First-principles data

## BiScSe3 [Pnma]
HSE06 results
calculated smallest direct gap: 1.82 eV
calculated band gap including spin-orbit coupling: 1.32 eV

## MgMoO4 [I41/a]
HSE06 results
calculated smallest direct gap: 3.96 eV
calculated band gap including spin-orbit coupling: 3.91 eV
mass per unit volume: 4.64 g cm⁻³
energy above the lowest-energy combination of other phases: 105 meV atom⁻¹
measured: MgMoO4 (C2/m): band gap = 4.97 eV (single crystal, optical absorption edge), optical gap = 4.97 eV (the energy at which the edge's Urbach tails converge, from 100 to 500 K, by optical absorption, on a single crystal)